Computed values

According to HSE, InGa3P3Sb (No. 6) (shear strain of +2.25% between the [010] and [100] directions) (remark: without LO-TO splitting) has a top zone-centre optical mode of 350 cm⁻¹.
According to GFN1-xTB (tight binding), SiGe (No. 156) (+3% (0001) biaxial strain) (remark: without LO-TO splitting) has a top zone-centre optical mode of 323 cm⁻¹. In experiments on Si0.5Ge0.5 (diamond-type random alloy, Fd-3m), the highest zone-centre phonon is 490 cm⁻¹ (film, 300 K, Raman scattering).
According to HSE, ScFeO3 (No. 38) (remark: not the ground state; without LO-TO splitting) has a top zone-centre optical mode of 701 cm⁻¹.
According to r²SCAN, SnSi3 (No. 115) (pressurized to 0.5 GPa) (remark: without LO-TO splitting) has a top zone-centre optical mode of 462 cm⁻¹.
At the GGA-PBEsol level, TiMo2TaSi4 (No. 25) (uniaxially strained by +1.5% along [010]) (remark: without LO-TO splitting) shows a top zone-centre optical mode of 411 cm⁻¹.
According to PET-OMat-S (machine-learned potential), SrInBi (No. 156) (remark: without LO-TO splitting) has a top zone-centre optical mode of 110 cm⁻¹.
At the DFT-LDA level, A15 Mo3Ir (remark: without LO-TO splitting) shows a top zone-centre optical mode of 299 cm⁻¹.
At the PET-OMAD-S (machine-learned potential) level, post-perovskite MgGeO3 (remark: without LO-TO splitting) shows a top zone-centre optical mode of 722 cm⁻¹. Measurements on MgGeO3 (R-3) find a highest zone-centre phonon of 719 cm⁻¹ (powder, 293 K, Raman spectroscopy).
According to r²SCAN, Ca4PNBr2 (P2/m) (remark: without LO-TO splitting) has a top zone-centre optical mode of 379 cm⁻¹.
At the SevenNet-l3i5+D3(BJ) (machine-learned potential) level, SO3 (No. 14) (remark: without LO-TO splitting) shows a top zone-centre optical mode of 1431 cm⁻¹.
At the r²SCAN+D3(BJ) level, YSeI (Pmmn) (remark: without LO-TO splitting) shows a top zone-centre optical mode of 202 cm⁻¹.
According to r²SCAN, zircon-type LuVO4 (No. 141) ([110] axis strained by +2%, remaining dimensions unchanged) (remark: without LO-TO splitting) has a top zone-centre optical mode of 906 cm⁻¹. Experiment gives unstrained LuVO4 (I41/amd) a highest zone-centre phonon of 899 cm⁻¹ (Raman).
At the GGA-PBEsol level, orthorhombic PtSi (uniaxially strained by -2% along [001]) (remark: without LO-TO splitting) shows a top zone-centre optical mode of 410 cm⁻¹.
At the r²SCAN level, Ti4Al3 (No. 191) (shear strain of +3% between the [1-100] and [0001] directions) (remark: without LO-TO splitting) shows a top zone-centre optical mode of 502 cm⁻¹.
At the r²SCAN+D3(BJ) level, Al2SeSCl2 (P-1) (remark: without LO-TO splitting) shows a top zone-centre optical mode of 571 cm⁻¹.
At the GGA-PBEsol level, SrAuSb (No. 187) (uniaxially strained by +1.6% along [11-20]) (remark: without LO-TO splitting) shows a top zone-centre optical mode of 155 cm⁻¹.